{"formula": "Ti2IrRuSi4", "sg": "Pm", "xc": "PET-OMat-S (machine-learned potential)", "lowest optical phonon at the zone centre (negative if imaginary) [cm⁻¹]": 77.76}
{"formula": "wurtzite gallium mononitride", "sg": "#186", "case": "+3% equibiaxial strain in (11-20)", "measured": "unstrained GaN (P63mc): volume 11.52 Å³/atom (diffraction)", "xc": "DFT (PBEsol)", "volume [Å³ per atom]": 11.9}
{"formula": "Al2LaLuO6", "sg": "#44", "xc": "DFT (PBEsol)", "energy of formation [eV per atom]": -3.33}
{"formula": "BrClPt", "sg": "#9", "case": "+1.5% equibiaxial strain in (010)", "xc": "LDA (VWN)", "calculated band gap [eV]": 0.51}